SiGe (space group Pmc21, no. 26) was studied in GFN1-xTB (tight binding), where its incompressibility equals 78 GPa.
Within GFN1-xTB (tight binding), Ga2InN3 (space group P3m1, no. 156) (-2% biaxial strain in the (0001) plane) is found to have a cell volume per atom of 13.9 Å³ per atom.
Within SevenNet-0 (machine-learned potential), Ta2ZrC3 (space group P21/m, no. 11) (-1% uniaxial strain along [001]) is found to have a cell volume per atom of 11.8 Å³ per atom.
Within revTPSS, NbNa3S4 (space group I-43m, no. 217) is found to have a cell volume per atom of 22.6 Å³ per atom.
Fe3RuSi4 (space group R3, no. 146) was studied in GW (G0W0@PBE) (remark: doubtful: the step to a band edge, which was taken from another method's bands, may not hold here), where its calculated lowest direct band-gap energy E_dir equals 0.184 eV.
Within DFT-LDA, Fe2CaPAs (space group I4mm, no. 107) (-3% uniaxial strain along [100]) is found to have a cell volume per atom of 14.3 Å³ per atom.
Within DFT (PBEsol), Ni2KSe2 (space group I4/mmm, no. 139) (+2% biaxial strain in the (001) plane) is found to have an a-axis length of 3.950 Å, a c of 12.45 Å, a density ρ of 5.377 g/cc, a mean nearest-neighbour distance of 2.549 Å, a min. Ni–1NN distance of 2.350 Å and a maximum first-shell bond length around nickel of 2.350 Å. Experimentally, unstrained Ni2KSe2 (ThCr2Si2-type tetragonal, I4/mmm) has a = 3.893, c = 13.316 Å (15 K, neutron powder diffraction).
Ga3Sc4BN8 (space group Pm, no. 6) (at 3 GPa) was studied in DFT (PBE), where its cell volume per atom equals 12.1 Å³ per atom.
6H-SiC (space group P63mc) (+2% biaxial strain in the (0001) plane, other dimensions held) was studied in GFN1-xTB (tight binding), where its direction-averaged hole mass m_h (harmonic mean) equals 0.878 m_e, its energy difference ΔE with respect to the unstrained lattice equals 14.11 meV per atom and its average in-plane normal stress (+ tensile, − compressive) equals 9.596 GPa. Experimentally, unstrained SiC (6H, P63mc) has a hole mass of 1 m_e.
CuIn2 (space group Fm-3m, no. 225) (at 20 GPa, started as I4/mmm) was studied in PBE+D3(BJ), where its calculated E_g equals 0.00 eV.
Within DFT (PBEsol), trirutile-type Li2MoF6 (space group P42/mnm) (remark: doubtful) is found to have a density of states within about 0.4 eV of the Fermi energy of 0.406 states/eV per atom, a spin polarization P close to the Fermi level of 99.95 % and a maximum atom-resolved spin moment of 1.687 μ_B.
Within DFT (PBEsol), a sheet of Bi2InSb3Se9 is found to have a formation enthalpy of -0.32 eV per atom.
Cu6SbAsS8 (space group Pm, no. 6) (+2.4% biaxial strain in the (100) plane) was studied in DFT (PBE), where its density of states within about 0.4 eV of the Fermi energy equals 0.367 states/eV per atom, its energy difference ΔE with respect to the unstrained lattice equals 8.860 meV per atom and its average in-plane normal stress (+ tensile, − compressive) equals 3.052 GPa.
Within DFT (PBE), Al3BN4 (space group Pm, no. 6) (at 6 GPa) is found to have a cell volume per atom of 9.2 Å³ per atom.
Within DFT (PBE), ferroelectric orthorhombic hafnia is found to have a calculated E_g of 4.35 eV. As measured, HfO2 (phase not stated) has a band gap of 5.8 eV (approximate value).
Within DFT (PBEsol), CsCl-type RbBr (space group Pm-3m) (+1.5% uniaxial strain along [110]) (remark: doubtful) is found to have a direction-averaged hole mass m_h (harmonic mean) of 1.100 m_e.